DFT results

| Compound | Space group | Case | Theory | Remark | Result | measured |
|---|---|---|---|---|---|---|
| RhCr2N | R3m, no. 160 | (11-20) slab, thickness t = 5.4 Å | DFT-PBEsol | doubtful | E_surf 2.90 J m-2 | - |
| Ti2TaAl9 | C2/m | - | DFT-HSE06 | - | computed bandgap energy 0.00 eV | - |
| PtIrSi | F-43m, no. 216 | (110) slab, thickness t = 8.0 Å | DFT-PBEsol | - | DOS within ~0.2 eV of E_F 0.516 states/eV per atom | - |
| ZnPd8Mg2 | P4/mmm, no. 123 | - | DFT-r2SCAN | - | length of lattice vector a 3.971 Å; lattice parameter c 10.83 Å | - |
| TlFeO3 | R-3, no. 148 | - | DFT-PBEsol | not the ground state | computed bandgap energy 0.00 eV | - |
| Sc5Ru4Rh | P4/mmm | (110) surface, 9.0 Å film | HISS | doubtful: it includes the strain energy of another functional's geometry | E_surf 2.12 J m-2 | - |
| ordered RbO2I0.75Cl0.25 | Imm2, no. 44 | - | MACE-MPA-0 (machine-learned potential) | - | bulk modulus B_0 19 GPa | - |
| Pt3NiTa4Si4 | P-43m, no. 215 | - | DFT (LDA) | doubtful: it includes the strain energy of another functional's geometry | mixing energy relative to TaPtSi and TaNiSi in the F-43m structure -18.01 meV/atom | - |
| Cu4Pd5 | I4/mmm, no. 139 | - | BEEF-vdW | - | DOS within ~0.4 eV of E_F 0.907 states/eV per atom | - |
| Zr2NbSe6 | - | I substituting for Se (next to 1 Nb and 2 Zr) in a sheet, 1 in 18 | HSEsol | doubtful | work function Φ 4.99 eV | - |
| Sr6Pt2Pd | - | (10-10) film, about 13 Å thick (on the ordered crystal's own axes) | DFT-PBEsol | doubtful | DOS within ~0.2 eV of E_F 0.459 states/eV per atom | - |
| RuScSr2O6 | C2/m, no. 12 | neutral V_Sr defect, vs. pure elements, 30 atoms/cell | DFT-PBEsol | not the ground state; doubtful | formation energy E_f 6.88 eV | - |
| Sc4Ni5Zn | P4/mmm | (110) surface, 8.8 Å film | DFT-r2SCAN | doubtful | DOS within ~0.2 eV of E_F 0.519 states/eV per atom | - |
| LaB4C4 | P-6m2, no. 187 | - | optPBE-vdW | - | DOS within ~0.4 eV of E_F 0.347 states/eV per atom | - |
| RhMo2V3 | P4/mmm, no. 123 | (110) slab, thickness t = 4.3 Å | DFT (LDA) | - | DOS within ~0.2 eV of E_F 1.377 states/eV per atom | - |
| Rh3Ti5 | P6_3/mcm, no. 193 | Zr_Ti defect (8-fold site), substituted fraction x = 1/20 | DFT-HSE06 | doubtful: the cell isn't fully relaxed | substitutional energy 0.44 eV | - |
| Pt2Ni2Cu2Al9 | P3m1 | - | DFT-r2SCAN | - | length of lattice vector a 4.133 Å; lattice parameter c 14.97 Å | - |
| MoLa2O6 | I4_1/acd, no. 142 | Pb_Mo defect, substituted fraction x = 1/4 | HLE17 | - | net spin magnetization integrated over the cell 2 μ_B; highest spin magnetic moment among all atomic sites 0.220 μ_B | - |
| iridium | R-3m, no. 166 | (10-11) slab, thickness t = 11.7 Å | r2SCAN+SOC | - | DOS within ~0.2 eV of E_F 1.190 states/eV per atom | - |
| PbHfO3 | P21/m | (010) surface, 8.6 Å film | DFT-PBEsol | - | computed minimum vertical band gap 2.926 eV | bulk PbHfO3 (perovskite, Pbam): band gap = 3.4 eV (optical measurement) |
| ordered In0.125Ga0.375Al0.5Sb0.125As0.875 | P1, no. 1 | - | DFT-HSE06 | - | crystal density 4.612 g/cm³; average nearest-neighbor distance 2.478 Å; length of lattice vector a 8.184 Å; b 8.185 Å; lattice parameter c 8.186 Å; mean separation ⟨d⟩ between arsenic and its 4 closest neighbors 2.495 Å | - |
| Hf2AsP | P63/mmc | (11-20) surface, 9.2 Å film | DFT-HSE06 | doubtful: it includes the strain energy of another functional's geometry | E_surf 1.84 J m-2 | - |
| Sr2Cu4ZnSi3 | P-4m2 | neutral Si vacancy (5-fold site), 30-atom cell | DFT-r2SCAN | - | DOS within ~0.4 eV of E_F 0.385 states/eV per atom | - |
| TaZrCrC3 | Imm2, no. 44 | S_C defect (site 1 of 3), substituted fraction x = 1/15 | DFT-PBEsol | - | DOS within ~0.4 eV of E_F 0.432 states/eV per atom; spin polarisation near the Fermi level 18.74 %; net spin magnetization integrated over the cell 8.024 μ_B; highest spin magnetic moment among all atomic sites 1.872 μ_B | - |
| MnFe2Co | Pmm2 | (110) surface, 7.9 Å film | DFT-PBEsol | - | net magnetization 2.06 μ_B/atom | - |
| Ba2TiO4 | P21/c | - | MACE-MPA-0 (machine-learned potential) | - | formation energy per atom -3.15 eV atom⁻¹ | formation enthalpy = -2243 kJ/mol |
| ordered Hg0.5Zn0.5Te | I-42d, no. 122 | (110) slab, thickness t = 8.9 Å | HSE12s | - | computed bandgap energy 1.92 eV | - |
| TiHfCdO5 | Cmc2_1, no. 36 | - | DFT-PBEsol | doubtful | electron effective mass 3.59 m0 | - |
| MoCoP2 | P6_3/mmc, no. 194 | (11-20) slab, thickness t = 8.2 Å | HSE12 | - | work function Φ 4.83 eV | - |
| Cu2CaSiSe3Te | Cm, no. 8 | - | DFT-PBEsol | - | hole eff. mass (directional harmonic avg.) 0.298 m0 | - |
| nickel bismuthide | Cmcm, no. 63 | (100) slab, thickness t = 3.7 Å | DFT-r2SCAN | - | computed bandgap energy 0.00 eV | bulk NiBi (B8_1, P63/mmc): band gap = 0 eV (a metal, no gap) |
| TaZn2 | P63/mmc | In substituting for Zn (6-fold site), 1 in 24 | DFT-r2SCAN | - | DOS within ~0.4 eV of E_F 0.462 states/eV per atom | - |